Calculated properties

At the r2SCAN level, Cr2ZrS4 in C2/m, #12 shows an elastic constant (C11) of 136 GPa, an elastic constant (C12) of 53.6 GPa, an elastic constant (C13) of 50.2 GPa, an elastic constant (C22) of 143 GPa, an elastic constant (C23) of 33.0 GPa and an elastic constant (C33) of 131 GPa. According to r2SCAN, BaPdInSn2 in I4mm has a field gradient Vzz (Sn) of 16.6 ×10²¹ V/m² and a field gradient's asymmetry (Sn) of 0.59. According to r2SCAN, Ga2SeS2 in Cc, #9 has a mean Bader charge (Ga) of 1.24 e, a mean Bader charge (Se) of -0.69 e and a mean Bader charge (S) of -0.90 e. At the r2SCAN+rVV10 level, CsLiReBr6 in P-31c, #163 shows a field gradient Vzz (Br) of 33.0 ×10²¹ V/m², a field gradient's asymmetry (Br) of 0.16, a quadrupole coupling size (Br) of 246 MHz and a highest NQR line (Br) of 124 MHz. At the r2SCAN level, SrAg11Zn in C2/m shows an absorption of a small sphere in water (400 to 700 nm) of 32 μm²/μm³ and an absorption of a small sphere in water (700 to 1350 nm) of 1.9 μm²/μm³. At the r2SCAN+rVV10 level, C18H14N8 in P-1, #2 shows a nearest neighbours (C–H) of 1.08 Å, a nearest neighbours (C–N) of 1.33 Å, a nearest neighbours (N–N) of 1.36 Å and a nearest neighbours (C–C) of 1.37 Å. According to r2SCAN, Ta2RuPdSn2 in I-42d has an energy above hull of 50 meV/atom, a cohesive energy of 5.77 eV/atom, a density of 11.31 g/cm³ and a formation energy with spin-orbit coupling of -0.301 eV/atom. At the r2SCAN+rVV10 shifted to the HSE06 gap level, Cs3NdDy2Te6 in C2/m, #12 (remark: 4f levels left out) shows a calculated onset above band gap of 0.84 eV, an onset of direct absorption at 10 per μm of 2.81 eV, a direct absorption at 589 nm of 0.00 per μm and an efficiency of an ideal solar cell 0.5 μm thick by direct absorption of 5.7 %. According to r2SCAN, TiZn7 in R-3m, #166 has a formation energy of -0.06 eV per atom. According to r2SCAN+U, U2O(PO4)2 in Cmce, #64 has an electron density of states mass of 14 m_e, an effective density of conduction states at 300 K of 1.2e+21 per cm³, a distance to the next conduction band of its spin of 0.00 eV, a hole mass of 25 m_e, a hole density of states mass of 28 m_e and an effective density of valence states at 300 K of 3.7e+21 per cm³. At the r2SCAN+rVV10 shifted to the HSE06 gap level, Cm2Br5 in P2_1/m, #11 shows a calculated onset above band gap of 0.58 eV, an onset of direct absorption at 10 per μm of 2.30 eV, a direct absorption at 589 nm of 8.9 per μm and an efficiency of an ideal solar cell 0.5 μm thick by direct absorption of 21.6 %. In the lab, C2H12BI3N2 (P21/m) shows a volume of 13.89 Å³/atom (93 K, diffraction). At the r2SCAN+rVV10 level, C2H12BI3N2 in P2_1/m, #11 shows a volume of 13.4 Å³ per atom. At the r2SCAN level, NbWFe4 in F-43m, #216 (remark: metallic, and in good metals electrons carry most of the heat) shows a bulk over shear modulus of 1.80, a longitudinal sound speed of 5.83 km/s, a transverse sound speed of 3.29 km/s, a mean sound speed of 3.66 km/s, a Debye temperature of 461 K and a minimum lattice thermal conductivity of 1.2 W/(m K). According to r2SCAN, Sc2TiZn3 in P4/mmm, #123 has a states at the Fermi level of 0.54 per eV per atom. At the r2SCAN level, Ca2NiCuN in P4/mmm, #123 shows an interband ε2 (0.5 eV) of 32, an interband ε2 (0.75 eV) of 25, an interband ε2 (1 eV) of 16, an interband ε2 (1.25 eV) of 12, an interband ε2 (1.5 eV) of 13 and an interband ε2 (2 eV) of 12. According to r2SCAN, SrPdP in I4_1md, #109 has a field gradient Vzz (Sr) of -1.24 ×10²¹ V/m², a field gradient's asymmetry (Sr) of 0.08, a quadrupole coupling size (Sr) of 9.17 MHz, a highest NQR line (Sr) of 1.53 MHz, a field gradient Vzz (P) of -2.84 ×10²¹ V/m² and a field gradient's asymmetry (P) of 0.41.